First-principles data

Q: What does r²SCAN give for a substitutional Sb impurity at the S site (site 1 of 3) in enargite-type Cu3PS4 (1 out of 16)?
A: The lattice constant a is 7.220 Å, the lattice constant b is 6.392 Å, the lattice constant c is 6.107 Å, the mean distance from the doped site to its 4 nearest neighbours is 2.492 Å and the change in volume per atom is 2.775 %.

Task: estimate the r²SCAN result for TiNiZnIn in F-43m.
Answer: lattice constant a 6.222 Å

Q: What does GGA-PBEsol give for a substitutional vanadium impurity at the Co site in cubic TiCo in Pm-3m, No. 221 (1 out of 16)?
A: The lattice constant a is 2.945 Å, the mean distance from the doped site to its 8 nearest neighbours is 2.554 Å and the change in volume per atom is 0.432 %.

Experiment gives Ca2Cu6P5 (I4/mmm) a = 4.017, c = 24.663 Å (tetragonal, single and double Cu-P layers, 300 K, powder XRD).
Q: What does r²SCAN give for Ca2Cu6P5 in I4/mmm?
A: The lattice constant a is 3.991 Å and the lattice constant c is 24.45 Å.

Q: What does HSE06 give for tetragonal Hg2ZnTe3 in I-4m2, No. 119?
A: The lattice constant a is 4.536 Å, the lattice constant c is 19.32 Å, the density is 7.096 g/cm³, the mean distance to the nearest neighbour is 2.759 Å and the shortest distance between two atoms is 2.691 Å.

Q: What does r²SCAN give for a substitutional Ni impurity at the Au site in cubic La3Au3Bi4 in I-43d, No. 220 (1 out of 12)?
A: The lattice constant a is 10.36 Å, the mean distance from the doped site to its 8 nearest neighbours is 2.923 Å and the change in volume per atom is -0.945 %.

Q: What does r²SCAN give for tetragonal Zr4IrGa in P4/mcc, No. 124?
A: The lattice constant a is 6.620 Å and the lattice constant c is 5.591 Å.

Q: What does HSE06 give for trigonal Tl3ClBr2 in P-3m1, No. 164?
A: The lattice constant a is 4.721 Å, the lattice constant c is 11.56 Å, the density is 6.013 g/cm³, the mean distance to the nearest neighbour is 3.323 Å and the mean distance from Tl to its 6 nearest neighbours is 3.339 Å.

Q: What does r²SCAN give for a substitutional vanadium impurity at the Ti site in hexagonal Ti3FeAl3Si2 in P-62m, No. 189 (5.56% V doping)?
A: The lattice constant a is 6.393 Å, the lattice constant c is 3.709 Å, the mean distance from the doped site to its 11 nearest neighbours is 2.770 Å and the change in volume per atom is -0.497 %.

Q: What does r²SCAN give for orthorhombic La2AuCu4Sn3 in C222, No. 21?
A: The lattice constant a is 6.344 Å, the lattice constant b is 19.12 Å and the lattice constant c is 10.35 Å.

In the lab, Mg4P6N12S (I-43m) shows a = 8.286 Å (diffraction).
Task: estimate the r²SCAN result for sodalite-type Mg4P6N12S.
Answer: lattice constant a 8.285 Å

Task: estimate the r²SCAN result for Y substituting for Ba (8-fold site) in Ba2Sc2O5 in P4/mmm (1 in 8).
Answer: lattice constant a 4.126 Å, lattice constant c 8.060 Å, mean distance from the doped site to its 8 nearest neighbours 2.497 Å and change in volume per atom -3.272 %

Task: estimate the r²SCAN result for tetragonal Sc4Ir3Ag in P4/mmm, No. 123.
Answer: lattice constant a 3.178 Å and lattice constant c 13.86 Å

Task: estimate the GGA-PBEsol result for K substituting for Ce in ceria (CeO2) in Fm-3m (1 in 8).
Answer: lattice constant a 5.448 Å, mean distance from the doped site to its 8 nearest neighbours 2.565 Å and change in volume per atom 2.778 %

Q: What does r²SCAN give for a substitutional Zn impurity at the Al site (site 2 of 11) in orthorhombic Ti5Al11 in Pmm2, No. 25 (9.09% Zn doping)?
A: The lattice constant a is 2.852 Å, the lattice constant b is 4.599 Å, the lattice constant c is 19.57 Å, the mean distance from the doped site to its 12 nearest neighbours is 2.816 Å and the change in volume per atom is -0.626 %.

Q: What does r²SCAN give for a substitutional Os impurity at the Ir site in cubic HfFeIrGa in F-43m, No. 216 (1 out of 8)?
A: The lattice constant a is 6.150 Å, the mean distance from the doped site to its 8 nearest neighbours is 2.645 Å and the change in volume per atom is 0.074 %.

When Ti2In5 (P4/mbm) is measured, a = 10.004, c = 2.998 Å (single crystal, X-ray diffraction).
Task: estimate the r²SCAN result for Ti2In5 in P4/mbm.
Answer: lattice constant a 10.03 Å and lattice constant c 2.988 Å

Task: estimate the HSE06+D3 result for monoclinic Bi2SSeCl2 in Cm, No. 8.
Answer: lattice constant a 7.036 Å, lattice constant b 4.060 Å, lattice constant c 12.44 Å, density 5.606 g/cm³, mean distance to the nearest neighbour 2.815 Å and mean distance from Se to its 3 nearest neighbours 2.817 Å

Task: estimate the r²SCAN result for monoclinic HfNbNiSi2 in C2/m, No. 12.
Answer: lattice constant a 9.493 Å, lattice constant b 3.820 Å and lattice constant c 9.280 Å

Q: What does r²SCAN give for tetragonal InO in I4/mmm, No. 139?
A: The lattice constant a is 3.914 Å and the lattice constant c is 9.507 Å.

Task: estimate the r2SCAN+D3(BJ) result for a substitutional As impurity at the S site (site 2 of 2) in orthorhombic SeS in P2_12_12_1, No. 19 (1 out of 16).
Answer: lattice constant a 6.783 Å, lattice constant b 7.382 Å, lattice constant c 8.467 Å, mean distance from the doped site to its 2 nearest neighbours 2.420 Å and change in volume per atom 0.214 %

Task: estimate the r²SCAN result for a substitutional Fe impurity at the Mn site in tetragonal MnIr4Ga3 in I4/mmm, No. 139 (1 out of 4).
Answer: lattice constant a 4.276 Å, lattice constant c 12.10 Å, mean distance from the doped site to its 8 nearest neighbours 2.609 Å and change in volume per atom -0.197 %

Q: What does GGA-PBEsol give for monoclinic MgHgSe2 in Cm, No. 8?
A: The lattice constant a is 14.19 Å, the lattice constant b is 4.301 Å, the lattice constant c is 7.331 Å, the density is 5.779 g/cm³, the mean distance to the nearest neighbour is 2.592 Å and the β of the conventional cell is 100.4 °.

Q: What does r2SCAN+D3(BJ) give for HfPt4Se9Te in P3m1?
A: The lattice constant a is 3.746 Å and the lattice constant c is 27.55 Å.